evGW0@PBEsol run on CdGeRb2Te4 [No. 121] finished: calculated electronic band gap = 1.90 eV
SOGGA run on FeMg2Pt3 [No. 123] finished: net magnetic moment μ = 0.60 μB per atom
PET-OMat-S (machine-learned potential) run on Au7Zr [No. 225] finished: atomic volume = 18.3 Å^3/atom
HSE run on B3In4P7 [No. 44] finished: calculated smallest valence-to-conduction band gap at the same k-point = 1.140 eV
GGA-PBEsol run on BiLuO6Sr2 [No. 12], (010)-plane biaxial strain: -0.8% finished: CBM effective mass = 0.47 m0
r²SCAN run on B3Co6GeHf3Si2 [No. 42], (001)-plane biaxial strain: -2.25% finished: lattice parameter along the a axis = 4.965 Å, cell parameter along the b axis = 14.90 Å, unit-cell edge length c = 9.225 Å, density ρ = 10.22 g/cm3, avg. NN distance rNN = 2.191 Å, distance from hafnium to the closest atom in its first coordination shell = 2.640 Å
r²SCAN run on FeNiO8Sb2 [No. 65] finished: formation energy = -1.46 eV atom⁻¹
PET-MAD-S 1.6 (machine-learned potential) run on Ti5Te4 [I4/m], -1% uniaxial strain along [110] finished: atomic volume = 21.7 Å^3/atom [experiment: unstrained Ti5Te4 (I4/m): volume = 21.65 Å³/atom (diffraction)]